Computed values

At the r2SCAN level, lutetium monosulfide (P6$_{3}$/mmc) shows a density ρ of 8.789 g/cm^3, an avg. NN distance r$_{NN}$ of 2.663 angstrom, a cell length a of 3.734 angstrom, a c lattice constant of 12.96 angstrom and an avg. NN distance at the S site (6 neighbors) of 2.698 angstrom.

At the PBEsol level, Au$_{3}$AgNb$_{6}$ (Amm2) shows a volume per atom of 17.2 Å^3/atom.

At the PET-MAD-S 1.6+D3(BJ) (machine-learned potential) level, C4H5BrN2O (P-1) (at 2 GPa) (remark: without LO-TO splitting) shows a top zone-centre optical mode of 3616 cm-1.

According to PET-OMat-S (machine-learned potential), Cu$_{5}$AuAg$_{2}$ (Amm2) has a lowest zone-centre optic mode frequency (negative when imaginary) of 60.52 cm-1.

At the PBEsol level, Pb₄SSeTe₂ (I4/mmm) shows a formation energy per atom of -0.41 eV atom⁻¹.

When GaAs0.2Sb0.8 (alloy, F-43m) is measured, the band gap is 0.68 eV (polycrystal, 300 K, optical). According to evGW0@r2SCAN, Ga5AsSb4 (I-4) has a calculated VBM–CBM gap of 1.02 eV.

At the SCAN+rVV10 level, Hf3IrHg2Al3 (P-62m) (at 12 GPa) shows a volume per atom of 16.7 Å^3/atom.

According to PBEsol, BaRbCl$_{3}$ (R$\bar{3}$) has a volume per atom of 38.2 Å^3/atom.

According to MACE-MPA-0 (machine-learned potential), BaRhSeO6 (P312) (remark: without LO-TO splitting) has a top zone-centre optical mode of 607 cm-1.

At the r2SCAN level, CdAg$_{4}$Sc$_{5}$ (P4/mmm) shows a formation energy per atom of -0.30 eV atom⁻¹.

At the r2SCAN level, Ca$_{2}$Sr$_{2}$SiGe (Imma) shows a volume per atom of 31.5 Å^3/atom.

According to WC, BiIn$_{2}$Cu$_{3}$ (Amm2) (at a pressure of 10 GPa) has an electronic density of states near the Fermi level (within about 0.2 eV) of 0.321 states/eV per atom.

According to HSE06, Zn$_{2}$AuEuGe (I4mm) has an electron spin polarization in an energy window around E$_{F}$ of 1.53 % and a largest local magnetic moment (spin contribution) of 6.980 Bohr magnetons.

At the PBEsol level, sodium chromate (R$\bar{3}$) (biaxial ε$_{∥}$ = -0.5%, (0001) plane) shows an ε$_{s}$ of 6.4.

According to sX-LDA, a 2D sheet of Ge$_{2}$SeTe (remark: doubtful) has an E$_{vac}$ − E$_{VBM}$ of 4.41 eV.

At the r2SCAN level, Mo$_{2}$V$_{3}$ (R$\bar{3}$m) (uniaxial [11$\bar{2}$0] strain of -1.5%) shows a cell length a of 4.248 angstrom, a c lattice constant of 13.70 angstrom, a density ρ of 8.106 g/cm^3, an avg. NN distance r$_{NN}$ of 2.577 angstrom, a shortest V–neighbor distance in the first coordination shell of 2.571 angstrom and a longest center-to-vertex distance in the V coordination polyhedron of 3.063 angstrom.

According to HSE06+BSE, C$_{3}$H$_{5}$N$_{3}$O$_{4}$ (Cc) (at a pressure of 6 GPa) has a lowest direct exciton binding energy of 3.435 eV and an E$_{X}$ (lowest bright state) of 3.849 eV.

At the PBEsol level, ScTlF$_{6}$ (R$\bar{3}$) shows an incompressibility of 7 GPa.

According to PBEsol, InScY$_{2}$Na$_{4}$S$_{8}$ (C2/m) (biaxial ε$_{∥}$ = +1%, (100) plane) has a calculated VBM–CBM gap of 1.11 eV.

According to PBEsol, LiYCu4 (F-43m) has a lowest zone-centre optic mode frequency (negative when imaginary) of 125.9 cm-1.

According to HSE06, Sn$_{2}$Au$_{2}$Co (P3m1) has a lowest zone-centre optic mode frequency (negative when imaginary) of 61.94 cm-1.

According to r2SCAN+rVV10, AlSCl (R3m) has a volume per atom of 23.0 Å^3/atom.

At the LDA level, C$_{4}$H$_{6}$N$_{4}$O$_{3}$S$_{2}$ (P$\bar{1}$) (at a pressure of 2 GPa) (remark: doubtful) shows a hole effective mass m$_{h}$* harmonically averaged over directions of 4.676 m₀.

According to PBEsol+U+SOC, Eu2BiSb2 (Immm) (+2% uniaxial strain along [010]) has a magnetization M of 2.79 Bohr magnetons per atom.

At the r2SCAN level, Nb$_{6}$Ti$_{2}$Zr (C2/m) shows an incompressibility of 144 GPa.

According to r2SCAN, Cu$_{3}$ZrS$_{4}$ (P$\bar{4}$3m) has an electronic density of states near the Fermi level (within about 0.2 eV) of 1.032 states/eV per atom.

According to LDA, RhCo$_{4}$Ir$_{3}$ (P4mm) has an electronic density of states near the Fermi level (within about 0.2 eV) of 1.273 states/eV per atom, an electron spin polarization in an energy window around E$_{F}$ of -9.04 % and a largest local magnetic moment (spin contribution) of 1.575 Bohr magnetons.

According to LDA, Zn$_{4}$Fe$_{3}$Ru (P4/mmm) has an electronic density of states near the Fermi level (within about 0.2 eV) of 0.818 states/eV per atom, an electron spin polarization in an energy window around E$_{F}$ of -49.49 % and a largest local magnetic moment (spin contribution) of 2.216 Bohr magnetons.

At the HSE06 level, AgZrHf (P4/nmm) (remark: doubtful: it includes the strain energy of another functional's geometry) shows a formation energy per atom of -0.11 eV atom⁻¹.

In the lab, C34H26 (P-1) at ambient pressure shows a volume of 10.18 Å³/atom (293 K, diffraction). At the rVV10 level, C$_{34}$H$_{26}$ (P$\bar{1}$) (at a pressure of 1.5 GPa) shows a volume per atom of 8.6 Å^3/atom.

At the PBEsol+U level, GdCo₂Ge₂ (I4/mmm, no. 139) (in the unit cell of NpCo₂Ge₂) shows a magnetization M of 1.44 Bohr magnetons per atom.

At the r2SCAN level, Ti$_{2}$ZrBa$_{3}$O$_{9}$ (Pmm2) shows a cell length a of 4.077 angstrom, a b-axis lattice constant of 12.10 angstrom, a c lattice constant of 4.159 angstrom, a density ρ of 6.012 g/cm^3, an avg. NN distance r$_{NN}$ of 2.124 angstrom and a shortest O–neighbor distance in the first coordination shell of 1.830 angstrom.